[r2SCAN meta-GGA] AcH2 (Fm-3m, cubic), uniaxially strained by -2.25% along [111] (remark: without LO-TO splitting): highest-frequency Γ mode without LO–TO splitting = 968 cm^-1
[DFT-LDA] Rb2PdTe2 (Immm, orthorhombic), +3% (001) biaxial strain: a = 4.084 Å, unit cell dimension b = 8.069 Å, unit cell dimension c = 10.24 Å, crystallographic density Dx = 5.244 g/cm^3, average nearest-neighbor distance ⟨dNN⟩ = 3.008 Å, shortest bond length from Pd to its first coordination sphere = 2.640 Å
[DFT-LDA] CdZn3SSe3 (R3m, rhombohedral), uniaxially strained by -2% along [1-100]: harmonic mean of the directional hole effective masses = 0.243 m0, strain energy per atom = 2.146 meV per atom, longitudinal stress in uniaxial tension (+) or compression (−) = -1.445 GPa
[LDA+SOC] GaBNAs (P3m1, trigonal), external pressure of 1 GPa: density of states within about 0.2 eV of the Fermi energy = 0.210 states/eV per atom
[r2SCAN meta-GGA] ScVI6 (P-31m, trigonal) (remark: doubtful: it includes the strain energy of another functional's geometry): ΔHf = -1.2 eV atom⁻¹
[GFN1-xTB (tight binding)] wurtzite GaAs: elastic stiffness coefficient c44 = 23.48 GPa, Poisson's ratio νH in the Hill approximation = 0.272, empirically predicted hardness HV = 4.458 GPa, polycrystalline P-wave velocity = 4.345 km s⁻¹, polycrystalline transverse sound velocity = 2.432 km s⁻¹, Debye temperature from elastic constants = 279.2 K; vs experimental value: GaAs (F-43m): longitudinal speed of sound = 5150 m/s, or 5.15 km/s, transverse speed of sound = 3.35 km/s (300 K); GaAs (phase not stated): Knoop hardness = 750 kgf/mm² (single crystal, 25 g indentation load); GaAs (sphalerite, F-43m): Poisson's ratio = 0.29; GaAs (zinc blende, F-43m): Debye temperature = 360 K (calorimetric)
[DFT (PBEsol)] Sb2Te3, sheet, +1.5% in-plane biaxial strain: conduction-band effective mass = 0.09 m0
[LAK] HfTiSi2 (Cmmm): density of states within about 0.2 eV of the Fermi energy = 0.469 states/eV per atom
[PET-MAD-S 1.6 (machine-learned potential)] ε-FeSi-type NiSi: modulus of rigidity (Hill average) = 17.51 GPa, VRH Young's modulus = 50.73 GPa, elastic stiffness coefficient c11 = 176.8 GPa, elastic stiffness coefficient c12 = 157.2 GPa, elastic stiffness coefficient c44 = 25.79 GPa, Poisson's ratio νH in the Hill approximation = 0.448; vs experimental value: NiSi (Pnma): Young's modulus = 132 GPa (average for polycrystalline thin film)
[PET-OMAD-S (machine-learned potential)] ZrNbCN (P4mm), +3% biaxial strain in the (001) plane: strain energy per atom = 35.41 meV per atom, average in-plane stress (tensile positive) = 15.34 GPa
[DFT (PBE)] cubic perovskite LaAlO3: a = 3.819 Å, crystallographic density Dx = 6.374 g/cm^3, average nearest-neighbor distance ⟨dNN⟩ = 2.068 Å, shortest bond length from O to its first coordination sphere = 1.910 Å, distance from oxygen to the furthest atom in its first coordination sphere = 1.910 Å; vs experimental value: a = 3.791 Å (cubic perovskite); LaAlO3 (rhombohedral perovskite, R-3c): density = 6.51 g/cm³
[DFT (PBE)] CdAg2Sn (F-43m, cubic): V/N = 21 Å^3/atom
[PET-OMat-S (machine-learned potential)] SiGe (P-3m1, trigonal), uniaxially strained by -4.5% along [0001]: lowest Γ-point phonon frequency excluding acoustic modes (imaginary reported as negative) = 61.93 cm^-1
[SevenNet-0 (machine-learned potential)] β-Ta (P42/mnm, tetragonal), -1% (001) biaxial strain: V/N = 19 Å^3/atom; vs experimental value: unstrained Ta (P-421m): volume = 18.34 Å³/atom (diffraction)
[DFT (PBE)] LiInTe2 (R3m, rhombohedral) (remark: doubtful: it includes the strain energy of another functional's geometry): ΔHf = -0.6 eV atom⁻¹
[DFT (PBEsol)] InAl7N8 (Cm, monoclinic): calculated minimum direct band gap = 2.591 eV